Computed values

We ran LDA on a 2D sheet of MnBiSbTe₄ [R3m] (2-layer) and found that its largest atomic spin magnetic moment is 4.563 μ_B.
When TaV₂MoO₆ [R3] is calculated with WC (remark: doubtful), the largest atomic spin magnetic moment is 1.781 μ_B.
When TiCrV₂O₈ [C2/m] is calculated with PBE, the largest atomic spin magnetic moment is 2.357 μ_B.
We ran HSE03 on rutile MnF₂ [P4₂/mnm] (remark: not the ground state; doubtful: the run may have ended in a false, metastable or unconverged electronic or spin state) and found that its largest atomic spin magnetic moment is 4.658 μ_B. Experimentally, it has an ordered moment of 5 μB (rutile, for Mn).
We ran LDA on MgMnS₂ [Pm] and found that its largest atomic spin magnetic moment is 4.294 μ_B.
We ran r2SCAN on a neutral vacancy on the Si sublattice (site 2 of 2) in ordered Ge₀.₂₅Si₀.₇₅O₂ [C2] (24 atoms/cell) (remark: doubtful) and found that its largest atomic spin magnetic moment is 0.808 μ_B.
We ran PBEsol on the (001) surface of V4GaS8 [F-43m] (4.8 Å film) and found that its largest atomic spin magnetic moment is 0.681 μ_B.
When CuCrS₂ [R3m] is calculated with AM05, the largest atomic spin magnetic moment is 2.600 μ_B. Measurements on it find an ordered moment of 2.37 μB (for Cr, by neutron diffraction).
We ran r2SCAN on CrF₃ [R3̄c] and found that its largest atomic spin magnetic moment is 2.407 μ_B. In experiments on CrF3 (R-3c), the ordered moment is 3 μB (rhombohedral VF3 type, for Cr, neutron diffraction).
We ran HSE06 on ZrCrN₂ [P6̄m2] and found that its largest atomic spin magnetic moment is 2.732 μ_B.
When a 2D sheet of CeLaTe₆ [Amm2] (2-layer) is calculated with r2SCAN, the largest atomic spin magnetic moment is 0.843 μ_B.
We ran r2SCAN on CsCrS₂ [R3̄m] and found that its largest atomic spin magnetic moment is 2.884 μ_B.